Simulation summary

With MACE-MPA-0 (machine-learned potential), we obtain for gallium niobate (No. 12) a mean atomic volume of 13.0 Å3/atom. Experimentally, GaNbO4 (C2) has a volume of 12.59 Å³/atom (diffraction).
Calculations on Al4PAs3 (Cm) (-1.5% biaxial strain in the (001) plane) with DFT (PBEsol) yield a mean atomic volume of 21.9 Å3/atom.
With GFN1-xTB (tight binding), we obtain for GaAl2As3 (No. 119) (under uniaxial strain of -1% in the [001] direction) a mean atomic volume of 22.4 Å3/atom.
With PET-OMat-S (machine-learned potential), we obtain for titanium dioxide-II (+2.4% isotropic strain within the (010) plane) a mean atomic volume of 10.8 Å3/atom. In the lab, unstrained TiO2 (P42/mnm) shows a volume of 10.41 Å³/atom (diffraction).
With DFT (PBEsol), we obtain for MgZn2O3 (No. 44) (under uniaxial strain of -1.2% in the [001] direction) a mean atomic volume of 11.8 Å3/atom.
With PET-MAD-S 1.6+D3(BJ) (machine-learned potential), we obtain for Ti2Sn3S10 (C2/m) (+1.5% uniaxial strain along [010]) a mean atomic volume of 21.7 Å3/atom.
Calculations on ZrCoGe (No. 62) with DFT (PBE) yield a mean atomic volume of 15.6 Å3/atom.
Calculations on lithium niobate (No. 12) with PET-OMat-S (machine-learned potential) yield a mean atomic volume of 13.0 Å3/atom. Experiment gives LiNbO3 (R3c) a volume of 10.62 Å³/atom (300 K, diffraction).
Calculations on ordered Ge1.5Si1.5N4 (No. 6) with DFT-LDA yield a mean atomic volume of 11.3 Å3/atom.
Calculations on Zn2STe (P3m1) (-1.5% uniaxial strain along [1-100]) with DFT (PBEsol) yield a mean atomic volume of 23.2 Å3/atom.
Calculations on LiBiGe2O6 (No. 123) (at a pressure of 12 GPa) with r2SCAN meta-GGA yield a mean atomic volume of 10.0 Å3/atom.
Calculations on ordered Cd0.625Hg0.375Te (No. 6) with DFT-LDA yield a mean atomic volume of 33.3 Å3/atom.
Calculations on marcasite FeTe2 (Pnnm) with PW91 yield a mean atomic volume of 21.3 Å3/atom. As measured, it has a volume of 21.44 Å³/atom (diffraction).
With MACE-MPA-0 (machine-learned potential), we obtain for BaHf2O5 (No. 12) (under uniaxial strain of +1.5% in the [010] direction) a mean atomic volume of 15.3 Å3/atom.
Calculations on RuCo4Si10 (I4/mmm) with GFN1-xTB (tight binding) yield a mean atomic volume of 14.2 Å3/atom.
Calculations on Ag6SnBi (Pmm2) with DFT (PBE) yield a mean atomic volume of 20.3 Å3/atom.